compound; symmetry; functional; remark; result; observed
alpha-KNO₃; Pnma; B3LYP; -; "a-axis lattice constant 6.640 angstrom; b lattice parameter 5.471 angstrom; c-axis length 9.279 angstrom"; a = 6.431, b = 5.414, c = 9.166 Å (298 K, diffraction, on the paper's own axes)
bertrandite (Be₄Si₂O₇(OH)₂); -; DFT-PBE; -; "elastic stiffness coefficient c33 221 GPa; elastic stiffness coefficient c44 86.2 GPa; elastic stiffness coefficient c66 60.6 GPa"; -
Rh1 Si1; P2₁/c; r2SCAN0; -; calculated direct band gap 1.51 eV; -
I2 Mo1; Cmce; r2SCAN-L; -; magnetic moment per atom 0.00 Bohr magnetons per atom; -
Ag4 O7 V2; Pbca; RPBE; it relaxed far from the starting structure; formation energy -1.28 eV per atom; -
B1 Be4; P4/nmm; r2SCANh; -; "rigidity modulus μ of the isotropic aggregate 161 GPa; aggregate Young's modulus 350 GPa; aggregate Poisson's ratio 0.0864; elastic stiffness coefficient c11 388 GPa; elastic stiffness coefficient c12 -15.0 GPa; elastic stiffness coefficient c13 50.8 GPa"; shear modulus = 135 GPa (ceramic, contains BeO and BeB2 impurities and some porosity), Poisson's ratio = 0.094 (ceramic, 1.5% voids)
rock-salt NbC; -; r2SCAN+D4; -; "rigidity modulus μ of the isotropic aggregate 218 GPa; aggregate Young's modulus 532 GPa; aggregate Poisson's ratio 0.220; elastic stiffness coefficient c11 691 GPa; elastic stiffness coefficient c12 129 GPa; elastic stiffness coefficient c13 129 GPa"; shear modulus = 188 GPa (B1, 300 K), Young's modulus = 580 GPa, Poisson's ratio = 0.22 (cubic, 293 K), C11 = 620 GPa (rock salt, single crystal), C12 = 200 GPa (rock salt, single crystal)
rock-salt SrO; -; revPBE+D3; -; formation energy -2.82 eV per atom; formation enthalpy = -592 kJ/mol (298 K, Kubaschewski thermochemical tables)